- ordered In0.4Ga0.4Al0.2N (C2221, No. 20), -0.5% uniaxial strain along [010]: PBE volume 13 Å³ per atom
- NaBiTi2O6 (NBT) (C2/m, No. 12), -1% biaxial strain in the (100) plane: r2SCAN volume 15 Å³ per atom
- ZnPb3O4 (I4mm, No. 107): PBE+D3(BJ) volume 19 Å³ per atom
- Pt5TlPb (P4/mmm, No. 123): vdW-DF-cx volume 19 Å³ per atom
- K2Mn4O7 (P-31m): PBE+U volume 13 Å³ per atom
- AuSi2Sb2 (C2/c, No. 15): PBEsol volume 22 Å³ per atom
- TiTaCo8Cu2 (R3m), -1% uniaxial strain along [0001]: EAM (force field) volume 12 Å³ per atom
- Ta4WN5 (P-6m2, No. 187), +2% uniaxial strain along [0001]: r2SCAN volume 11 Å³ per atom
- ordered Zr0.5Ti0.5Si0.5Ge0.5 (Pm, No. 6), +0.8% uniaxial strain along [010]: SevenNet-l3i5 (machine-learned potential) volume 17 Å³ per atom
- rock-salt NaCl (Fm-3m, No. 225): PBEsol volume 22 Å³ per atom [observed: volume 22.43 Å³/atom (diffraction)]
- Pb3Si5C4 (P3m1, No. 156): SevenNet-l3i5 (machine-learned potential) volume 18 Å³ per atom
- InGaAs2 (P3m1): PET-OMat-S+D3(BJ) (machine-learned potential) volume 26 Å³ per atom
- Sc2InBN4 (Cmmm, No. 65): SevenNet-l3i5 (machine-learned potential) volume 11 Å³ per atom
- Mg2Bi (P6/mmm): PBE volume 26 Å³ per atom
- GeC2O6 (C222): PBEsol volume 10 Å³ per atom
- ordered SnS1.75Se0.25 (Cm, No. 8), -1.5% biaxial strain in the (100) plane: PBE+D3(BJ) volume 23 Å³ per atom